Computed values

FePtPdNi (Pmmm), +1.2% biaxial strain in the (100) plane by PBEsol -> net magnetization 1.16 μ_B/atom
vacancy-ordered double perovskite rubidium hexabromoplatinate(IV) (Fm-3m, cubic) by PBEsol -> atomic volume 31.1 Å^3/atom
TaCrN2 (P-6m2), at 6 GPa by r2SCAN -> atomic volume 9.5 Å^3/atom
ordered Cd$_{0.5}$Mg$_{0.5}$S$_{0.5}$Te$_{0.5}$ (R3m, rhombohedral), biaxially strained by +1% in the (10-10) plane by PBE (remark: without LO-TO splitting) -> top zone-centre optical mode 255 cm^-1
LaSi$_2$TaO$_8$ (I-4m2, tetragonal) by SevenNet-l3i5 (machine-learned potential) -> heat of formation -2.84 eV atom⁻¹
ordered Ta$_{0.5}$Nb$_{0.5}$C (Cm, monoclinic), uniaxially strained by -1% along [001] by PET-OMat-S (machine-learned potential) -> E(ε) − E(0) 1.310 meV atom⁻¹, uniaxial stress (+ tensile, − compressive) -3.793 GPa
CuBi$_2$TiO$_6$ (P4mm, tetragonal) by LDA (remark: doubtful: it includes the strain energy of another functional's geometry) -> heat of formation -1.87 eV atom⁻¹
RbAsF6 (R-3) by r2SCAN+D4 (remark: without LO-TO splitting) -> top zone-centre optical mode 678 cm^-1
IrAg2NiAl4 (Pmm2) by SevenNet-l3i5 (machine-learned potential) -> atomic volume 15.5 Å^3/atom
ordered W$_{0.75}$Mo$_{0.25}$S$_2$ (P-6m2, hexagonal), uniaxial [0001] strain of +2.4%, laterally clamped by LDA -> calculated E$_{gap}$ 0.88 eV [lab value: W0.75Mo0.25S2 (alloy, P63/mmc): optical gap 1.9 eV (1 layer, reflectance contrast at room temperature)]
8H-zinc(II) sulfide (P6$_3$mc, hexagonal), uniaxially strained by +1% along [0001] by r2SCAN -> atomic volume 19.6 Å^3/atom [lab value: unstrained ZnS (8-layer polytype, P63mc): volume 19.71 Å³/atom (diffraction)]
lanthanum scandium oxide (Pnma, orthorhombic), at the lattice parameters of LaLuO$_3$ by PBEsol -> CBM effective mass 1.41 m₀
Ag5CuGaSn (Pmm2), at 7.5 GPa by revPBE -> atomic volume 17.0 Å^3/atom
titanium(III) bromide, sheet, uniaxially strained by +0.75% along a shortest lattice vector by r2SCAN -> net magnetization 0.25 μ_B/atom
Hf$_3$NbN$_4$ (Pm-3m, cubic) by r2SCAN -> heat of formation -1.78 eV atom⁻¹
ilmenite-type lithium metatantalate by vdW-DF-cx (remark: without LO-TO splitting) -> top zone-centre optical mode 777 cm^-1